DFT results

With LDA, we obtain for SbB5N6 (P-6m2) (remark: doubtful: it includes the strain energy of another functional's geometry) a formation enthalpy of 0.40 eV/atom.

Calculations on orthorhombic Cu₂AgCo (Cmmm, #65) with PBE yield a mass density of 9.204 g/cc, an average nearest-neighbor distance of 2.633 angstrom, a cell length a of 5.405 angstrom, a cell parameter along the b axis of 7.451 angstrom, a unit-cell edge length c of 2.633 angstrom and a mean distance d_avg of the 12 nearest atoms from the Ag site of 2.657 angstrom.

Calculations on hexagonal MoSSe (P6̄m2, #187) (-1% biaxial strain in the (0001) plane) with PBE0 yield a theoretical min. direct gap of 2.124 eV.

Experimentally, HfSiO4 (I41/amd) has a highest zone-centre phonon of 1018 cm⁻¹ (Raman spectroscopy). Calculations on orthorhombic hafnium(IV) silicate (HfSiO₄) (Cmmm, #65) with PBEsol (remark: without LO-TO splitting) yield an ω_max(Γ) of 853 cm^-1.

With PET-OMat-S (machine-learned potential), we obtain for hexagonal InB₅N₆ (P6̄m2, #187) (remark: doubtful: it includes the strain energy of another functional's geometry) a formation enthalpy of 0.37 eV/atom.

With PBE, we obtain for monoclinic tantalum hemihydride (Ta₂H) (C2/m, #12) a DOS near EF (about ±0.2 eV) of 0.530 states/eV per atom and a mean Fermi velocity ⟨vF⟩ of 5.369 10⁵ m/s.

When ScN (Fm-3m) is measured, the volume is 10.94 Å³/atom (diffraction). Calculations on layered hexagonal scandium(III) nitride with SevenNet-l3i5 (machine-learned potential) yield a cell volume per atom of 13.6 Å³/atom.

Calculations on CuLi2Sn (Fm-3m) with LAK yield a DOS near EF (about ±0.2 eV) of 0.274 states/eV per atom and a mean Fermi velocity ⟨vF⟩ of 10.94 10⁵ m/s.

With r²SCAN, we obtain for L21 SnNiCu₂ a DOS near EF (about ±0.2 eV) of 0.404 states/eV per atom and a mean Fermi velocity ⟨vF⟩ of 7.945 10⁵ m/s.

With PET-MAD-S 1.6 (machine-learned potential), we obtain for rutile TiO2 (P42/mnm) (+3% biaxial strain in the (100) plane) an energy relative to the unstrained structure of 18.80 meV per atom and an average in-plane stress (tensile positive) of 9.819 GPa.

With LAK, we obtain for monoclinic AlGaIn₂O₆ (Cm, #8) (-1% biaxial strain in the (001) plane) a theoretical min. direct gap of 2.420 eV.

Experiment gives AlGa3N4 (alloy, P63mc) a band gap of 3.95 eV (film, 106 nm, 300 K, spectroscopic ellipsometry). Calculations on cubic AlGa₃N₄ (P4̄3m, #215) with GW (G0W0@PBEsol) yield a theoretical min. direct gap of 3.374 eV.

Calculations on trigonal ReMo₂TiS₈ (P3m1, #156) with PBE+D3(BJ) yield a formation enthalpy of -0.91 eV/atom.

With PBEsol, we obtain for monoclinic SnMg₄SiO₈ (C2/m, #12) a formation enthalpy of -2.57 eV/atom.

Calculations on Nb3AsP2 (Cm) (Cm order with 50% unlike pairs) with PET-OMAD-S (machine-learned potential) yield a Hill-averaged shear modulus GH of 88.10 GPa and an E_VRH of 225.3 GPa.

In experiments on ZnSe (F-43m), the band gap is 2.69 eV. Calculations on B1 zinc monoselenide with HSE03 yield a theoretical energy gap of 0.00 eV.